Computed values

Crystal & Symmetry & Method & Result & lab value \\
\hline
elpasolite Rb$_{2}$NaYF$_{6}$ & Fm$\bar{3}$m, no. 225 & PET-MAD-S 1.6+D3(BJ) (machine-learned potential) & atomic volume 17.0 Å3/atom & volume = 17.59 Å³/atom (diffraction) \\
ZrNiGeSi & Pm & PW91 & N(E) within ~0.2 eV of E$_{F}$ 0.550 states/eV per atom & - \\